First-principles data

| Compound | Symmetry | System | Method | Remark | Result | observed |
|---|---|---|---|---|---|---|
| RuFe2Pt | P4/mmm | +1.6% uniaxial strain along [110] | PBEsol | - | volume 12.8 A^3/atom | - |
| ZrSiO₄ | Cmmm | - | PET-OMAD-S (machine-learned potential) | - | G_H 125.0 GPa; aggregate Young's modulus Y (VRH) 320.3 GPa; Poisson's ratio ν_H in the Hill approximation 0.281; polycrystalline longitudinal sound velocity 9.113 km s⁻¹; aggregate shear-wave velocity V_S 5.031 km s⁻¹; θ_D from elastic constants 767.9 K | ZrSiO4 (I41/amd): shear modulus 109.3 GPa (single crystal, 295 K, Voigt-Reuss-Hill average of measured adiabatic elastic constants); ZrSiO4 (phase not stated): Poisson's ratio 0.25 (298 K); ZrSiO4 (zircon, I41/amd): Young's modulus 207 GPa (ceramic, 5-15% porosity), transverse speed of sound 4.828 km/s (single crystal, 298 K, Hill average from single-crystal elastic constants, ultrasonic pulse), Debye temperature 725 K (from elastic constants set iii); ZrSiO4 (zircon, metamict): longitudinal speed of sound 8.308 km/s (single crystal, 298 K, metamict (radiation-damaged), Hill average from single-crystal elastic constants, ultrasonic pulse) |
| Ag₅NiSn₂ | Pm | - | PBEsol | - | lattice parameter along the a axis 4.988 Å; b lattice parameter 4.646 Å; cell parameter along the c axis 5.919 Å; density ρ 10.11 g cm⁻³; mean NN distance 2.805 Å; angle β between the conventional lattice vectors a and c 90.54 degrees | - |
| CoNi₂Cu | P-6m2 | - | r2SCAN | doubtful: it includes the strain energy of another functional's geometry | ΔE_f 0.03 eV per atom | - |